- IBrCl2 (P-1): PET-MAD-S 1.6+D3(BJ) (machine-learned potential) formation energy -0.40 eV atom⁻¹
- NaCrS2 (P-3m1): DFT-PBEsol cell volume per atom 17.5 Å³/atom [lab value: NaCrS2 (R-3m): volume = 17.77 Å³/atom (300 K, diffraction)]
- MgNdNi2P2 (P-3m1): HSE12s cell volume per atom 15.7 Å³/atom
- C3HClTe3 (P21/c): rVV10 cell volume per atom 23.0 Å³/atom
- Cr6SnSi (P-3): PET-OMat-S (machine-learned potential) cell volume per atom 12.6 Å³/atom
- Sc3TiSn2N2 (P3m1), under biaxial strain of -0.8% in the (0001) plane: DFT (LDA) mean density of states in a window of roughly ±0.2 eV centred on E_F 0.392 states/eV per atom
- CaMg2Co6Ni3 (R-3m): DFT-PBE largest local spin magnetic moment μ_spin 1.550 Bohr magnetons
- NiCo3Ge3Si (R3), under biaxial strain of -0.8% in the (10-10) plane: PET-MAD-S 1.6 (machine-learned potential) E_strained − E_unstrained 1.231 meV/atom, avg. in-plane stress (+ = tension) -2.255 GPa
- AuAg2Sn4 (C2/m), -1.5% biaxial strain in the (001) plane: DFT-r2SCAN mean density of states in a window of roughly ±0.2 eV centred on E_F 0.367 states/eV per atom, E_strained − E_unstrained 3.334 meV/atom, avg. in-plane stress (+ = tension) -1.449 GPa
- W2Si3Ge (Amm2), uniaxially strained by -1.2% along [100]: BLYP mean density of states in a window of roughly ±0.2 eV centred on E_F 0.111 states/eV per atom
- Au3Ga3Se4Te2, freestanding sheet: PBEsol+D3(BJ) (remark: doubtful) workfunction 5.14 eV
- Au2MnF6 (C2/m): DFT-PBEsol ⟨d⟩ from the Au site to its 6 NNs 2.585 angstrom
- Sc2Rh4ZnAl (R-3m), using the Sc2Rh4ZnSn cell parameters: MS-B86bl mean density of states in a window of roughly ±0.2 eV centred on E_F 0.333 states/eV per atom
- Ga5Al3Te3Se5 (P3m1): r2SCAN+D3(BJ) calculated bandgap 0.85 eV
- CH3N3O2Se (P-1), at a pressure of 8 GPa: PET-OMat-S+D3(BJ) (machine-learned potential) minimum optical phonon frequency ω_min at the Γ point (imaginary modes negative) 65.76 cm-1
- Pb2SeTe (R-3m): DFT-PBEsol ΔE vs. Imma order -14.01 meV/atom
- MoFe2B4 (Immm), under biaxial strain of -1% in the (001) plane: DFT-PBEsol cell volume per atom 8.0 Å³/atom [lab value: unstrained MoFe2B4 (Immm): volume = 8.47 Å³/atom (diffraction)]
- Ta4Rh (I4/m): WC mean density of states in a window of roughly ±0.2 eV centred on E_F 0.695 states/eV per atom
- Y4CoRhPd (P2/m): SevenNet-l3i5 (machine-learned potential) bulk modulus B 69 GPa
- Cr2As (Fm-3m): PET-OMat-S (machine-learned potential) (remark: not the ground state) formation energy 0.24 eV atom⁻¹
- Cs2Sc2Bi2S (I4/mmm): PET-MAD-S 1.6 (machine-learned potential) cell volume per atom 35.6 Å³/atom
- In5GaN5As (Cm), under biaxial strain of +2% in the (001) plane: GFN1-xTB (tight binding) cell volume per atom 18.0 Å³/atom
- Ir2RhSe8 (P-1): rSCAN mean density of states in a window of roughly ±0.4 eV centred on E_F 0.349 states/eV per atom
- PbGe7SeTe7 (Cm), -4.5% uniaxial strain along [100]: DFT-r2SCAN d_max from Pb to its first coordination shell 3.438 angstrom, avg. transverse strain ε_T 2.866 %